{"formula": "LiZnAuSn", "sg": "F-43m", "case": "at 6 GPa", "xc": "r2SCAN", "calculated bandgap [eV]": 0.00}
{"formula": "In2GaAlO6", "sg": "P-6m2", "case": "-2% biaxial strain in the (11-20) plane", "xc": "HSE06@PBE", "calculated bandgap [eV]": 3.59}
{"formula": "HfSe2", "case": "sheet", "xc": "HSEsol", "calculated bandgap [eV]": 1.27}
{"formula": "BAsO4", "sg": "P3_121", "case": "on the lattice of BPO4", "xc": "HSE06@PBE", "calculated bandgap [eV]": 6.75}
{"formula": "MnRu2CoGe2", "sg": "P3m1", "case": "on the lattice of MnFe2CoGe2", "xc": "LDA", "calculated bandgap [eV]": 0.00}
{"formula": "NiS", "sg": "Cmc2_1", "measured": "NiS (hexagonal NiAs-type, low-temperature phase, P63/mmc): band gap = 0.15 eV (single crystal, optical reflectivity)", "xc": "PBE", "calculated bandgap [eV]": 0.00}
{"formula": "SbSBr", "sg": "Pnma", "case": "+2.4% biaxial strain in the (100) plane", "measured": "unstrained SbSBr (Pnma): band gap = 2.2 eV (single crystal, photoconductivity spectrum)", "xc": "PBEsol+D3", "calculated bandgap [eV]": 1.50}
{"formula": "SrSnO3", "sg": "Imma", "case": "-1.5% biaxial strain in the (001) plane", "measured": "unstrained SrSnO3 (orthorhombic perovskite, Pnma): band gap = 4.27 eV (indirect)", "xc": "HSE06@PBE", "calculated bandgap [eV]": 3.26}